DFT results

Formula & Space group & Theory & Remark & Result & experiment \\
\hline
ZnTiN2 & P3m1 & DFT-r2SCAN & - & mass density 5.54 g/cm^3; formation energy with respect to competing phases 44 meV atom⁻¹; cohesive energy per atom 4.95 eV per atom & - \\
Fe$_2$CrTi$_2$O$_8$ & Pc & r2SCAN+U & the magnetic order is undecided & max. atomic moment 3.80 Bohr magnetons; magnetization 0.26 T; FM stabilisation energy against the most favourable competing order -82 meV per magnetic atom & - \\
LiMn$_3$Te$_4$ & P$\bar{4}$3m & DFT-r2SCAN & - & elastic shear modulus 6 GPa; Young's modulus (Y) 18 GPa & - \\
RbSbO$_2$ & C2/c & r2SCAN+rVV10 & - & cell volume per atom 20 Å³ per atom & - \\
AgGa$_3$Sb$_2$Te$_2$ & P$\bar{4}$m2 & r2SCAN+rVV10 & - & formation energy per atom -0.2 eV per atom & - \\
NdNa$_{3}$As & P4/nmm, tetragonal & DFT-r2SCAN & 4f levels left out & calculated bandgap 0.0 eV & - \\
rutile palladium dioxide & - & DFT-r2SCAN & the magnetic order is undecided & max. atomic moment 0.05 Bohr magnetons; magnetization 0.05 T; abs((N_↑ − N_↓)/(N_↑ + N_↓)) at E$_F$ 29 %; FM stabilisation energy against the most favourable competing order 0.0 meV per magnetic atom & - \\
ScNb5C6 & P4/mmm & DFT-r2SCAN & - & compression modulus 289 GPa & - \\
MnCo (210) surface & Pm$\bar{3}$m & DFT-r2SCAN & - & electron work function 4.0 eV & - \\
Sc$_4$CN$_3$ & Pm$\bar{3}$m & DFT-r2SCAN & - & elastic shear modulus 141 GPa; Young's modulus (Y) 341 GPa & - \\
rocksalt scandium monosulfide & Fm$\bar{3}$m & anisotropic Eliashberg theory in r2SCAN & - & anisotropic Migdal–Eliashberg critical temperature T$_c$ calculated with r²SCAN 9.2 K & superconducting temperature = 4.8 K (by specific heat, on a polycrystal) \\
KBaPrTeS$_2$ & Cmcm & r2SCAN+rVV10 with independent particles and HSE06's gap, where absorption reaches 1 per μm & 0.77 eV above the gap & threshold energy hν for an absorption coefficient of 1 per micron 1.99 eV & - \\